Calculated properties

With r²SCAN, we obtain for ZrTi2Pd5 (Imm2) a volume of 16.1 Å³ per atom.
With PBEsol, we obtain for YbCu2 (Fd-3m) a bulk modulus of 80 GPa.
Calculations on CuNb2Se6 (C2/m) with rev-vdW-DF2 yield a density of states within about 0.2 eV of the Fermi level of 0.369 states/eV per atom.
Calculations on BaSr2RuSb2O6 (P3m1) (+3% biaxial strain in the (0001) plane, other dimensions held) with r²SCAN yield a density of states within about 0.4 eV of the Fermi level of 0.317 states/eV per atom, an energy relative to the unstrained cell of 18.25 meV/atom and a mean in-plane stress, positive in tension of 5.857 GPa.
With MACE-MPA-0+D3(BJ) (machine-learned potential), we obtain for ordered CuInS1.5Te0.5 (C2) a lowest optical phonon at the zone centre (negative if imaginary) of 60.79 cm⁻¹.
With HSE06, we obtain for ordered SrCd0.5Zn0.5OSe (P3m1) (at the lattice parameters of Sr2CdZnO2S2) a computed smallest direct gap of 2.786 eV, a hole mass (harmonic mean over directions) of 0.468 m_e, a shear modulus (Hill average) of 29.89 GPa, a Young's modulus (Hill average) of 79.75 GPa, an elastic constant C11 of 126.1 GPa and an elastic constant C12 of 69.20 GPa.
Calculations on cinnabar-type HgSe ([11-20], [1-100] shear strain component = +1.2%) with HSE06+D3(BJ) yield a computed band gap of 1.44 eV. Experimentally, unstrained HgSe (F-43m) has a band gap of 0.0 eV (zero-gap material).
With HSEsol, we obtain for a sheet of W2S3Te a computed band gap of 2.19 eV.
With HSE06, we obtain for Cs2Li4UO6 (P-3m1) a computed band gap of 4.09 eV.
Calculations on NbWRu2Ni4Si10 (C2) (pressurized to 4.5 GPa) with r²SCAN yield a volume of 14.0 Å³ per atom.
Calculations on Ga2Al2PAs3 (P3m1) (+1% uniaxial strain along [0001]) with HSE06 yield a mean electron effective mass of 0.32 electron masses.
Calculations on Zr2PtIr3Si4 (P-4m2) (on the lattice of Zr2PtNi3Si4) with PBEsol yield a density of states within about 0.2 eV of the Fermi level of 0.346 states/eV per atom, a shear modulus (Hill average) of 83.33 GPa, a Young's modulus (Hill average) of 231.7 GPa, an elastic constant C11 of 422.5 GPa, an elastic constant C12 of 289.8 GPa and an elastic constant C13 of 320.4 GPa.
Calculations on rock-salt GaTe (Fm-3m) (pressurized to 2 GPa) with SCAN yield a density of states within about 0.2 eV of the Fermi level of 0.353 states/eV per atom and a mean Fermi velocity of 12.82 10⁵ m/s.
With PBEsol, we obtain for Ta2WB6 (R-3m) a volume of 8.9 Å³ per atom.
With PET-OMat-S (machine-learned potential), we obtain for Ba3LaCu4 (P4/mmm) a bulk modulus of 29 GPa.
With HSE06, we obtain for ordered Sr0.5Ca0.5Y2O4 (F-43m) a computed smallest direct gap of 5.724 eV.
Calculations on Sc3Fe2Co6Ni (R-3m) with PET-OMat-S (machine-learned potential) yield a lowest optical phonon at the zone centre (negative if imaginary) of 97.20 cm⁻¹.
Calculations on MgV2O5 (Cmcm) (+2.4% strain applied along the [001] axis) with r²SCAN yield a lattice constant a of 3.623 Å, a lattice constant b of 9.987 Å, a lattice constant c of 11.26 Å, a density of 3.362 g/cm³, a mean distance to the nearest neighbour of 1.804 Å and a shortest distance from O to its first shell of neighbours of 1.634 Å. As measured, MgV2O5 (Cmcm) has a = 3.692 Å (X-ray diffraction, on the paper's own axes).
Calculations on FePd2Ni (I4/mmm) with PET-OMat-S (machine-learned potential) yield a lowest optical phonon at the zone centre (negative if imaginary) of 125.9 cm⁻¹.
Calculations on LaMnIn5 (P4/mmm) (+1% biaxial strain in the (100) plane, other dimensions held) with rMS-RPBEl yield a net magnetic moment of 0.45 μB per atom.
Calculations on Mg2Hg4Se5S (P1) with PET-OMat-S (machine-learned potential) yield a formation energy of -0.53 eV per atom.
Calculations on Fe5Co4Si3 (Imm2) with optPBE-vdW yield a net magnetic moment of 1.29 μB per atom.
With PBEsol+DMFT, we obtain for MnNiF6 (R-3) a computed band gap of 3.73 eV.
Calculations on C (Fd-3m) with PBEsol+D3 (remark: doubtful: it includes the strain energy of another functional's geometry) yield an energy relative to the C2/m structure of -229.6 meV/atom.
With r²SCAN, we obtain for SrMnSO6 (P312) a volume of 11.7 Å³ per atom.
Calculations on Y2O2Te (I4/mmm) (biaxially strained by +1% in the (110) plane) with r²SCAN yield a hole mass (harmonic mean over directions) of 0.442 m_e, an energy relative to the unstrained cell of 2.078 meV/atom and a mean in-plane stress, positive in tension of 1.706 GPa.
Calculations on Cr3W3Ge2 (R32) with r2SCAN+rVV10 yield a formation energy of 0.11 eV per atom.
With HSE06, we obtain for KMgPO4 (P21/c) a computed smallest direct gap of 6.548 eV.
With HSE06, we obtain for Cs2PbF2Br2Cl2 (Fmmm) a density of 4.119 g/cm³, a mean distance to the nearest neighbour of 2.675 Å, a lattice constant a of 10.19 Å, a lattice constant b of 10.75 Å, a lattice constant c of 10.92 Å and a mean distance from the Pb site to its 2 nearest neighbours of 2.096 Å.
With HSE06, we obtain for Mg2Pd6B (Fm-3m) (+3% strain applied along the [110] axis) a computed band gap of 0.00 eV.
Calculations on ordered PbS0.25Se0.5Te0.25 (I-42m) with optB88-vdW yield a computed band gap of 0.48 eV.
With PBEsol, we obtain for Fe4Co3Pt2 (Imm2) a net magnetic moment of 1.83 μB per atom.